1. InGaAsSb in P4mm, #99: DFT-r2SCAN mean atomic volume 26 Å³/atom
2. BaBiLiSSe$_2$ in Cmcm, #63: DFT-PBEsol mean atomic volume 25 Å³/atom
3. Sc2Zr3TiNb2C8 in C2/m: DFT-HSE06 mean atomic volume 12 Å³/atom
4. Ag$_4$Al$_3$ in R$\bar{3}$m, #166: EAM (force field) mean atomic volume 17 Å³/atom
5. ZrTi$_2$V$_2$N$_5$ in I4/mmm, #139: DFT-PBEsol mean atomic volume 10 Å³/atom
6. Cu$_2$CdGeSTe$_3$ in Cm, #8: DFT-HSE06 mean atomic volume 27 Å³/atom
7. KPF6 in R-3: r2SCAN+D3(BJ)-ATM mean atomic volume 13 Å³/atom [measured: KPF6 (Pa-3): volume = 14.32 Å³/atom (diffraction)]
8. NbFe$_3$Ga$_2$ in P$\bar{3}$m1, #164: MACE-MPA-0 (machine-learned potential) mean atomic volume 13 Å³/atom
9. ordered ZrTe$_{1.5}$Se$_{0.5}$ in Cm, #8: DFT-HSE06 mean atomic volume 25 Å³/atom
10. Sc$_6$Te$_3$S$_2$ in C2, #5: DFT-HSE06 mean atomic volume 23 Å³/atom
11. FePdSb4 in P21/c: DFT-PBEsol mean atomic volume 21 Å³/atom
12. lanthanum lutetium oxide in C2/m, #12: DFT-HSE06 mean atomic volume 15 Å³/atom
13. SnGeTe2 in Cmcm: rVV10 (remark: doubtful: it relaxed to a cell whose proportions differ from the given one's by over 8%) mean atomic volume 32 Å³/atom
14. YCoGa in P$\bar{6}$2m, #189: SevenNet-0 (machine-learned potential) mean atomic volume 18 Å³/atom
15. ZnHfO3 in Pnma: DFT-PBEsol mean atomic volume 11 Å³/atom
16. tin(II) selenide in P2$_1$/m, #11: DFT (LDA) mean atomic volume 25 Å³/atom [measured: SnSe (Fm-3m): volume = 27.27 Å³/atom (diffraction)]